CoNiAgCu (space group Pmm2, #25) / MACE-MPA-0 (machine-learned potential) / K0 140 GPa
PtRh4 (space group I4/m) / r2SCAN / electronic density of states near the Fermi level (within about 0.2 eV) 1.385 states/eV per atom / isotropic shear modulus μ (Hill approximation) 149.1 GPa / modulus of elasticity (Hill average) 380.0 GPa / C11 456.5 GPa / C12 180.4 GPa / C13 205.4 GPa
Ti2TaIr (space group Ama2, #40) / LAK (remark: doubtful: it includes the strain energy of another functional's geometry) / formation enthalpy -0.61 eV atom⁻¹
FeCu (space group P4/mmm, #123) / r2SCAN-L / electronic density of states near the Fermi level (within about 0.2 eV) 0.760 states/eV per atom / Fermi-surface average of vF 3.973 10⁵ m/s / spin polarization near EF -62.62 % / maximum local spin moment 2.742 Bohr magnetons; vs lab value: Fe0.5Cu0.5 (alloy, Fm-3m): ordered moment = 2.35 μB (for Fe, low-temperature saturation magnetization)
Pb4Cd2Se5Te (space group P-3m1) / HSE06 / computed band-gap energy 0.76 eV
SrYFe2O5 (space group P4/mmm, #123) / r2SCAN+rVV10 / cell volume per atom 12.1 Å3/atom
MgSc2Se2Te2 (space group C2, #5) / PBEsol / cell volume per atom 31.9 Å3/atom
CuAgTlAlS4 (space group I-4, #82) / PBEsol / cell volume per atom 21.2 Å3/atom
NbAg3 (space group P4/nmm, #129), -1% strain applied along the [001] axis / HSE06 / computed band-gap energy 0.00 eV
Kr (space group P63/mmc, #194), at p = 0.5 GPa / rVV10 / harmonic average of the effective mass of holes over crystal directions 1.579 m_0
MgZnSnAl2 (space group I4mm, #107) / HSEsol / electronic density of states near the Fermi level (within about 0.2 eV) 0.313 states/eV per atom
Fe3Co4Sn (space group P4/mmm, #123), lattice parameters set to Fe3Co4Ge values / PBEsol / electronic density of states near the Fermi level (within about 0.2 eV) 0.970 states/eV per atom / spin polarization near EF -63.02 % / maximum local spin moment 2.677 Bohr magnetons / magnetocrystalline anisotropy energy E_MCA (positive favors an easy axis) -0.002 meV per atom / MAE density (easy axis if positive) -0.035 MJ/m³ / orbital moment m_orb of the most strongly magnetic element 0.059 Bohr magnetons
PbSe (space group Pm-3m), at 6 GPa / PBEsol / cell volume per atom 23.3 Å3/atom; vs lab value: PbSe (Fm-3m) at ambient pressure: volume = 28.45 Å³/atom (120 K, diffraction)
Hg2Zn3S4Se (space group I-4m2, #119) / HSE06 / computed min. direct gap 1.751 eV
Ta4NbMo5 (space group P4/mmm), +2.25% shear strain between [100] and [001] / SCAN / electronic density of states near the Fermi level (within about 0.2 eV) 0.621 states/eV per atom
Mn3Fe2Co2 (space group Fmmm) / PBEsol / net magnetization 1.49 μ_B/atom
PdNiInSn (space group P4mm, #99), -2.4% strain applied along the [001] axis / r2SCAN / cell volume per atom 17.6 Å3/atom
BaPdO3 (space group P63/mmc) / N12 / computed band-gap energy 1.50 eV
ScAu3O6 (space group P-1, #2) / PBEsol (remark: without LO-TO splitting) / maximum zone-center phonon frequency (no LO-TO splitting) 718 cm-1
Hg3ZnTe4 (space group Pc, #7) / MACE-MPA-0 (machine-learned potential) / cell volume per atom 35.1 Å3/atom
Ca2NiN2 (space group C2/m, #12), uniaxially strained by +1% along [010], zero transverse strain / PBEsol / electronic density of states near the Fermi level (within about 0.2 eV) 0.398 states/eV per atom / strain energy 0.890 meV per atom / σ (uniaxial, tension positive) 1.953 GPa
VPd5 (space group Cmmm, #65) / r2SCAN / electronic density of states near the Fermi level (within about 0.2 eV) 0.994 states/eV per atom / spin polarization near EF 49.71 % / maximum local spin moment 1.605 Bohr magnetons
HgMgSeTe (space group P3m1, #156) / HSE06 / computed band-gap energy 0.56 eV
MnFe8Pt3 (space group Pmmm) / r2SCAN (remark: not the ground state; doubtful: it relaxed to a cell whose proportions differ from the given one's by over 8%) / net magnetization 2.40 μ_B/atom